GaAlSb2 (space group P-4m2); DFT (PBE) (remark: without LO-TO splitting); highest phonon wavenumber at q = 0 (without LO–TO splitting): 316 cm⁻¹
4H-Ge, +4.5% biaxial strain in the (0001) plane; DFT (PBEsol); lattice constant a: 4.182 Å; cell parameter along the c axis: 12.94 Å; volumetric mass density: 4.925 g/cm^3; avg. NN distance rNN: 2.477 Å; shortest Ge nearest-neighbour distance: 2.461 Å; longest center-to-vertex distance in the Ge coordination polyhedron: 2.530 Å; vs expt.: unstrained Ge (4-layer polytype, P63/mmc): a = 3.99, c = 13.107 Å (powder X-ray diffraction refinement); unstrained Ge (Fd-3m): density 5.36 g/cm³ (298 K)
Al5P3As2 (space group I-4m2), -1.5% biaxial strain in the (110) plane; r2SCAN meta-GGA; cell volume per atom: 21.1 Å3/atom
HfTi2NbSi8 (space group Amm2); DFT (PBEsol); formation energy: -0.62 eV/atom
InGaSbAs (space group Pmm2); DFT (PBEsol); ΘD (elastic): 242.8 K
YScAlN3 (space group P3m1); PET-OMat-S (machine-learned potential); stiffness matrix element C44: 109.4 GPa; Poisson's ratio (Voigt–Reuss–Hill average): 0.261; polycrystalline longitudinal sound velocity: 8.190 km/s; vt (polycrystal): 4.660 km/s; ΘD (elastic): 682.5 K
Fe2AlB2 MAB phase, -0.5% biaxial strain in the (100) plane; DFT (PBE); DOS near EF (about ±0.2 eV): 0.399 states/eV per atom; spin polarisation of the electronic states near the Fermi level: -5.59 %; maximum spin magnetic moment on a single atom: 1.337 Bohr magnetons; total energy per atom referenced to zero strain: 0.619 meV atom⁻¹; average in-plane normal stress (+ tensile, − compressive): -1.989 GPa; vs expt.: unstrained Fe2AlB2 (orthorhombic Fe2AlB2 type, Cmmm): ordered moment 1.4 μB (for Fe, neutron powder diffraction)
Pd2Co3 (space group R-3m); DFT (PBE); DOS near EF (about ±0.2 eV): 1.037 states/eV per atom; spin polarisation of the electronic states near the Fermi level: -70.82 %; maximum spin magnetic moment on a single atom: 1.937 Bohr magnetons